{"formula": "cubic perovskite TiPbO3", "xc": "r2SCAN+rVV10", "heat of formation [eV/atom]": -2.58, "measured": "TiPbO3 (P4mm): formation enthalpy -2.476 eV/atom (298 K, Kubaschewski's thermochemical tables)"}
{"formula": "Sc12AlSe16", "sg": "I-43m", "case": "face: (1 0 0)", "xc": "r²SCAN", "surface energy weighted by Wulff facet area fractions [J/m^2]": 0.46, "area fraction of the dominant facet family in the Wulff shape [%]": 100, "equilibrium crystal shape (ECS) flatness": 1, "degree of elongation of the equilibrium particle shape": 1, "equilibrium crystal shape (ECS) sphericity Ψ": 0.81, "formation energy at a particle size of 5 nm [eV/atom]": -1.767}